formula & symmetry & system & functional & V/N [Å3/atom] & experiment \\
\hline
Co$_4$Pd & #63 & - & SevenNet-l3i5 (machine-learned potential) & 12 & - \\
Ge$_3$Ni$_5$ & #15 & -2% biaxial strain in the (100) plane & GGA-PBEsol & 12 & - \\
B31 NiSi & - & +2.4% biaxial strain in the (100) plane & r²SCAN & 12 & unstrained NiSi (Pnma): volume 12.15 Å³/atom (diffraction) \\
CoFeO$_2$ & #156 & -1.5% uniaxial strain along [0001] & GGA-PBEsol & 9 & - \\
Al$_3$BiO$_6$ & #146 & - & SevenNet-0 (machine-learned potential) & 10 & - \\
half-Heusler AsLiMg & - & +1.5% uniaxial strain along [001] & SevenNet-l3i5 (machine-learned potential) & 20 & - \\
ordered Pb$_2$Sn$_{0.25}$Si$_{0.25}$Ge$_{0.5}$ & #139 & - & LDA & 29 & - \\
IrCoAl2 & P4/mmm & +2.4% uniaxial strain along [001] & CHGNet 0.3.0 (machine-learned potential) & 13 & - \\
CSiSnTa & #25 & at 10 GPa & GGA-PBE & 16 & - \\
vacancy-ordered double perovskite Br$_6$Rb$_2$Sn & - & -0.5% biaxial strain in the (110) plane & GGA-PBE & 37 & - \\
Co$_6$Si$_6$Ti & #191 & - & GGA-PBEsol & 11 & - \\
BGaSb$_2$ & #115 & - & r²SCAN & 23 & - \\